Simulation summary

- In₅NP₂As₂ (Cm): DFT-PBEsol calculated bandgap 0.00 eV
- Nb₃Ga₂C (P4₁32), (001) surface plane, 3.5 Å thick layer: DFT-PBEsol calculated bandgap 0.00 eV
- CaCuBi (F4̄3m): DFT-r2SCAN calculated bandgap 0.00 eV
- BiInSe3 (Pnma), (010) surface, 8.2 Å film: BLYP calculated bandgap 1.41 eV; vs experimental value: BiInSe3 (alloy, R-3m): band gap 0.85 eV (film, optical)
- RbNa₂NiO₂ (I4/mmm), (100) surface plane, 6.9 Å thick layer: DFT-HSE06 calculated bandgap 1.59 eV
- SrHN (Cmcm), (001) surface plane, 16.3 Å thick layer: HISS calculated bandgap 2.60 eV
- LaYAg₂ (Fm3̄m), (110) surface plane, 5.2 Å thick layer: DFT-HSE06 calculated bandgap 0.00 eV
- FrLuS₂ (R3̄m): DFT-HSE06 calculated bandgap 2.99 eV
- CaNiIn₂ (Cmcm): HSEsol calculated bandgap 0.00 eV
- GaAl₄P₂Sb₃ (Cm), (010) surface plane, 4.2 Å thick layer: HSE03 calculated bandgap 2.07 eV
- ordered CdS₀.₅Te₀.₅ (Pmn2₁), (100) surface plane, 6.5 Å thick layer: DFT-HSE06 calculated bandgap 2.46 eV
- Ti2WSi2 (P4/mbm): DFT-HSE06 calculated bandgap 0.00 eV